Calculations on orthorhombic InYO3 with hybrid DFT (HSE06) yield an average volume per atom of 13 Å³/atom. Measurements on InYO3 (P63cm) find a volume of 13.86 Å³/atom (diffraction).

With DFT (r2SCAN), we obtain for τ-boride Al2Co21B6 an average volume per atom of 10 Å³/atom.